DFT results

CuFeI4 [I-4, no. 82] by r2SCAN+U+rVV10 -> field gradient Vzz (I) 28.5 ×10²¹ V/m², field gradient's asymmetry (I) 0.94, quadrupole coupling size (I) 474 MHz, highest NQR line (I) 127 MHz
RuIr2 [P-3m1] by r²SCAN -> electrons per atom (filled shells, Ru 4d) 7.1, band centre from the Fermi level (filled shells, Ru 4d) -3.33 eV, electrons per atom (filled shells, Ir 5d) 7.8, band centre from the Fermi level (filled shells, Ir 5d) -3.92 eV
FrFeSe2 [C2/c] by r2SCAN+rVV10 -> mean electron effective mass 4.80 m_e
LaScIr4 [F-43m] by r²SCAN -> permittivity at 633 nm (ε1) -18, permittivity at 633 nm (ε2) 39
Sr2Sc2Sn2O [I4/mmm] by r²SCAN -> elastic constant (C11) 113 GPa, elastic constant (C12) 52.3 GPa, elastic constant (C13) 25.3 GPa, elastic constant (C33) 84.9 GPa, elastic constant (C44) 33.5 GPa, elastic constant (C66) 75.9 GPa
Y3Ru8B6 [Fmmm] by r²SCAN -> mean Bader charge (Y) 1.74 e, mean Bader charge (Ru) -0.41 e, mean Bader charge (B) -0.32 e
ordered Ba3PtBr1.5Cl0.5 [C2/m, no. 12] by r2SCAN+rVV10 -> formation energy -1.6 eV/atom
Nb2VRh [P42/mmc] by r²SCAN -> electrons per atom (filled shells, Nb 4d) 4.3, band centre from the Fermi level (filled shells, Nb 4d) -2.30 eV, electrons per atom (filled shells, V 3d) 3.8, band centre from the Fermi level (filled shells, V 3d) -1.40 eV, electrons per atom (filled shells, Rh 4d) 8.1, band centre from the Fermi level (filled shells, Rh 4d) -3.19 eV
Sb2O(SO4)2 [P4_12_12, no. 92] by HSE -> theoretical least direct gap 5.83 eV, theoretical band gap with spin-orbit coupling 5.52 eV, theoretical least direct gap with spin-orbit coupling 5.69 eV
Sr3In2Bi3 [Cmcm] by r2SCAN+rVV10 -> states at the Fermi level per eV per atom of its element (Sr 4d) 0.17, states at the Fermi level per eV per atom of its element (In 5s) 0.046, states at the Fermi level per eV per atom of its element (In 5p) 0.17, states at the Fermi level per eV per atom of its element (Bi 6s) 0.021, states at the Fermi level per eV per atom of its element (Bi 6p) 0.20
In5S5Cl [P2_1/m, no. 11] by HSE -> theoretical least direct gap 2.03 eV, theoretical band gap with spin-orbit coupling 1.93 eV
Na6CaBr8 [Fm-3m] by r2SCAN+rVV10 shifted to the HSE06 gap -> refractive index at long wavelengths 1.70, electronic permittivity 2.89, refractive index at 589 nm 1.73, Abbe number 36, onset of direct absorption at 1 per μm 5.63 eV, theoretical onset above band gap 0.01 eV
Sc5RuAg4 [P4/mmm, no. 123] by r²SCAN -> mean interband ε2 from 800 to 2500 nm 18
TiMo2Ga2 [P4/mbm, no. 127] by r²SCAN -> permittivity at 633 nm (ε1) 9.1, permittivity at 633 nm (ε2) 23
Zr3PdPt2Zn2In [Amm2, no. 38] by r²SCAN -> colour CIELAB (L*) 80, colour CIELAB (a*) 0.00, colour CIELAB (b*) 3, colour CIELAB (C*) 3
FeRh2O6 [P-31m, no. 162] by r2SCAN+U (remark: metallic, and in good metals electrons carry most of the heat) -> bulk over shear modulus 2.47, longitudinal sound speed 6.78 km/s, transverse sound speed 3.47 km/s, mean sound speed 3.89 km/s, Debye temperature 531 K, minimum lattice thermal conductivity 1.6 W/(m K)
Cs5As2Br2 [Cmce, no. 64] by r2SCAN+rVV10 -> formation energy -1.2 eV/atom
La5ZnAl4 [P4/mmm, no. 123] by r²SCAN -> absorption of a small sphere in water (400 to 700 nm) 13 μm²/μm³, absorption of a small sphere in water (700 to 1350 nm) 3.4 μm²/μm³
La4NS3 [Cmmm, no. 65] by r²SCAN -> wavelength (dip in reflectance) 540 nm, reflectance (dip in reflectance) 7 %
Zr5Ru6Sn [Immm] by r²SCAN -> absorption of a small sphere in water (400 to 700 nm) 8.4 μm²/μm³, absorption of a small sphere in water (700 to 1350 nm) 3.6 μm²/μm³
TlYBeF6 [P2_1/m, no. 11] by r2SCAN shifted to the HSE06 gap -> refractive index at 589 nm (at 40° from a) 1.63, refractive index at 589 nm (at 17° from c) 1.64, refractive index at 589 nm (along b) 1.65
beta-TeI [C2/m, no. 12] by r2SCAN+rVV10 -> volume 39 Å³/atom; vs experimental value: volume 37.97 Å³/atom (diffraction)
Th2C2S [C2/c, no. 15] by r²SCAN -> theoretical band gap 0.0 eV
Cr4PuSe8 [R-3m, no. 166] by r²SCAN -> volume 23 Å³/atom
KUSbO6 [Ima2, no. 46], Sb-121 Mossbauer data by r²SCAN -> isomer shift against InSb (Sb) 8.29 mm/s, quadrupole coupling (Sb) 1.16 mm/s, field gradient Vzz (Sb) -2.65 ×10²¹ V/m², field gradient's asymmetry (Sb) 0.46
V2O3F3 [P1, no. 1] by r2SCAN+U -> theoretical band gap 1.5 eV
Ta4C2PS [P-6m2, no. 187] by r²SCAN -> permittivity at 633 nm (ε1) -6.8, permittivity at 633 nm (ε2) 15
Pb2TmSbO6 [C2/m, no. 12] by r²SCAN -> electrons per atom (filled shells, Sb 5s) 0.7, band centre from the valence band top (filled shells, Sb 5s) -7.94 eV, electrons per atom (filled shells, Sb 5p) 1.1, band centre from the valence band top (filled shells, Sb 5p) -4.68 eV, electrons per atom (filled shells, O 2p) 5.0, band centre from the valence band top (filled shells, O 2p) -2.32 eV
Tl2ZnPu3O12 [P-1, no. 2] by r2SCAN+U -> nearest neighbours (Pu–O) 1.84 Å, nearest neighbours (Zn–O) 2.03 Å, nearest neighbours (Tl–O) 2.69 Å
ordered ScIr2Ga0.5Al0.5 [P4/mmm, no. 123] by r²SCAN -> nearest neighbours (Ir–Al) 2.68 Å, nearest neighbours (Sc–Ir) 2.68 Å, nearest neighbours (Ir–Ga) 2.70 Å
C4H16Mn2N2O14P2 [P2_1/c, no. 14] by r2SCAN+U+rVV10 -> bulk over shear modulus 2.14, longitudinal sound speed 5.05 km/s, transverse sound speed 2.71 km/s, mean sound speed 3.03 km/s, Debye temperature 436 K, minimum lattice thermal conductivity 1.4 W/(m K)
RbLiMgPo2 [I-4m2, no. 119] by r2SCAN + spin-orbit coupling -> valence spin splitting 38 meV, valence spin splitting coefficient α 0.27 eV Å, conduction spin splitting 1 meV, conduction spin splitting coefficient α 0.16 eV Å